First-principles data

Calculations on neodymium hexaboride in Pm-3m with B3LYP yield an elastic constant C33 of 465 GPa, an elastic constant C44 of 66.4 GPa and an elastic constant C66 of 66.4 GPa. Measurements on it find a C44 of 59 GPa (single crystal, 200 K, ultrasonic).
With B3LYP, we obtain for CoCO3 in R-3c an elastic constant C33 of 151 GPa, an elastic constant C44 of 47.0 GPa and an elastic constant C66 of 69.2 GPa.
With vdW-DF2, we obtain for L12 scandium trialuminide an elastic constant C33 of 164 GPa, an elastic constant C44 of 58.5 GPa and an elastic constant C66 of 58.5 GPa.
With revTPSS, we obtain for B1 zirconium nitride an elastic constant C33 of 573 GPa, an elastic constant C44 of 117 GPa and an elastic constant C66 of 117 GPa. In experiments on it, the C44 is 138 GPa (rock salt).
With revPBE, we obtain for rock-salt niobium carbide an elastic constant C33 of 642 GPa, an elastic constant C44 of 168 GPa and an elastic constant C66 of 168 GPa. In the lab, NbC (Fm-3m) shows a C44 of 150 GPa (rock salt, single crystal).
With GGA-PBE, we obtain for LaFe4Sb12 in Im-3 an elastic constant C33 of 190 GPa, an elastic constant C44 of 46.5 GPa and an elastic constant C66 of 46.5 GPa.
Calculations on B1 zirconium carbide with BLYP yield an elastic constant C33 of 413 GPa, an elastic constant C44 of 150 GPa and an elastic constant C66 of 150 GPa. Experimentally, it has a C44 of 160 GPa (roughly, at room temperature, from phonon dispersion curves).
With RPBE, we obtain for 3C-silicon carbide an elastic constant C33 of 374 GPa, an elastic constant C44 of 234 GPa and an elastic constant C66 of 234 GPa. Experimentally, SiC (F-43m) has a C44 of 256 GPa (cubic).
With optB88-vdW, we obtain for antifluorite Be2B in Fm-3m an elastic constant C33 of 262 GPa, an elastic constant C44 of 138 GPa and an elastic constant C66 of 138 GPa.
With revPBE+D3, we obtain for B1 lanthanum monotelluride an elastic constant C33 of 170 GPa, an elastic constant C44 of 6.7 GPa and an elastic constant C66 of 6.7 GPa.
Calculations on Pb4FeSb6S14 in P2_1/c with HSE06+D3 (remark: D3 may have made this false; near a switch in D3) yield an elastic constant C33 of 73.7 GPa, an elastic constant C44 of 27.9 GPa and an elastic constant C66 of 15.7 GPa.
With r2SCAN0, we obtain for orthorhombic gadolinium aluminate an elastic constant C33 of 421 GPa, an elastic constant C44 of 158 GPa and an elastic constant C66 of 170 GPa.
Calculations on bismuth silicon oxide in I23 with revPBE+D3 yield an elastic constant C33 of 130 GPa, an elastic constant C44 of 27.3 GPa and an elastic constant C66 of 27.3 GPa. In experiments on Bi12SiO20 (I23), the C44 is 24.7 GPa.
Calculations on gallium arsenide with r2SCAN+D3 yield an elastic constant C33 of 120 GPa, an elastic constant C44 of 61.9 GPa and an elastic constant C66 of 61.9 GPa. When it is measured, the C44 is 59.4 GPa (at room temperature, on a single crystal).
Calculations on hcp Ho in P63/mmc with BEEF-vdW yield an elastic constant C33 of 90.5 GPa, an elastic constant C44 of 27.5 GPa and an elastic constant C66 of 27.9 GPa. In experiments on it, the C33 is 79.6 GPa (hexagonal, single crystal, 298 K) and the C44 is 25.9 GPa (295 K, measured values compiled by Hearmon).
Calculations on magnesium oxide with BLYP yield an elastic constant C33 of 251 GPa, an elastic constant C44 of 144 GPa and an elastic constant C66 of 144 GPa. In experiments on it, the C44 is 156.2 GPa (single crystal, ultrasonic).
Calculations on TbB4 in P4/mbm with LAK yield an elastic constant C33 of 458 GPa, an elastic constant C44 of 119 GPa and an elastic constant C66 of 146 GPa.
With RPBE, we obtain for manganese aluminate spinel in Fd-3m an elastic constant C33 of 237 GPa, an elastic constant C44 of 93.7 GPa and an elastic constant C66 of 93.7 GPa. As measured, it has a C44 of 124.9 GPa (single crystal, Brillouin scattering).
With HSEsol, we obtain for MgCu2-type ZrFe2 an elastic constant C33 of 235 GPa, an elastic constant C44 of 78.0 GPa and an elastic constant C66 of 78.0 GPa.
With optB86b-vdW, we obtain for lithium fluoride an elastic constant C33 of 126 GPa, an elastic constant C44 of 62.6 GPa and an elastic constant C66 of 62.6 GPa. Measurements on it find a C44 of 63.64 GPa (NaCl type, single crystal, 298 K).
Calculations on scheelite-type lead tungstate in I4_1/a with r²SCAN yield an elastic constant C33 of 98.9 GPa, an elastic constant C44 of 25.8 GPa and an elastic constant C66 of 40.9 GPa.
Calculations on CsCl-type nitinol with PBE+D3 yield an elastic constant C33 of 191 GPa, an elastic constant C44 of 55.6 GPa and an elastic constant C66 of 55.6 GPa. When TiNi (Pm-3m) is measured, the C44 is 40 GPa (B2).
With r2SCAN+U, we obtain for dwornikite (NiSO4·H2O) an elastic constant C33 of 99.2 GPa, an elastic constant C44 of 35.9 GPa and an elastic constant C66 of 25.5 GPa.
Calculations on sodalite-type Ca4Al6WO16 in I-43m with HSEsol yield an elastic constant C33 of 117 GPa, an elastic constant C44 of 57.1 GPa and an elastic constant C66 of 57.1 GPa.